First-principles data

Q: What does GGA-PBE give for Pt$_3$BBi (P4mm)?
A: The ρ$_{calc}$ is 16.15 g/cm³, the energy relative to competing phases is 90 meV atom⁻¹, the cohesive energy per atom is 5.25 eV/atom and the N(E$_F$) is 0.25 per eV per atom.

Task: estimate the VASP (PBEsol with hybrid band edges) result for Ge grown at 700 °C and doped with Ga to 10^19.84 cm⁻³.
Answer: log10 of the p-type carrier density in 1/cm³ 19.84 and supersaturation Δμ -0.375 eV

Task: estimate the r²SCAN+rVV10 result for Ca$_3$Ag$_2$K$_2$Br$_{10}$ (C2/m).
Answer: ρ$_{calc}$ 4.00 g/cm³, energy relative to competing phases 17 meV atom⁻¹ and cohesive energy per atom 3.53 eV/atom

Q: What does r²SCAN give for the (1 0 0) face of PtNiGe (Pnma) (spin-restricted)?
A: The work function Φ is 4.95 eV.

Task: estimate the DD-r²SCANH with spin-orbit coupling result for La3AsS3 (R3c).
Answer: computed electronic band gap 1.62 eV

Task: estimate the HSE (33% exact exchange) with charged-cell correction result for SnS, doped with 10^19.7 cm⁻³ Na, grown at 400 °C with anion share 1.
Answer: E$_A$ − E$_V$ 0.00140 eV

Q: What does r²SCAN+rVV10 give for LaNaTe$_2$ (R-3m)?
A: The ΔE$_f$ is -1.65 eV/atom.

Task: estimate the VASP (PBEsol) result for 4H-SiC, doped with 10^18.7 cm⁻³ Ga, grown at 2000 °C with anion share 1.
Answer: log10 of the p-type carrier density in 1/cm³ 17.99, log10(compensating charge concentration [cm^-3]) 14.39 and supersaturation Δμ -0.538 eV

Task: estimate the r²SCAN+rVV10 result for RuThTe (P4/nmm).
Answer: mean atomic volume 26.5 A^3/atom

Q: What does HSE give for BiSeI (P3m1)?
A: The computed min. direct gap is 1.68 eV.
In experiments on BiSeI (Pnma), the smallest direct gap is 1.39 eV (film, room-temperature photoluminescence peak).

Q: What does GGA-PBE give for TiC-gated stack of 2.1-nm-thick HfO$_2$ on 0.7-nm-thick SiO$_2$ with 3 atoms removed from the oxygen plane and 4 from the contact plane?
A: The work of separation is 8.67 J/m^2.

Q: What does HSE give for Ag$_2$SeO$_4$ (Fddd)?
A: The computed min. direct gap is 2.39 eV.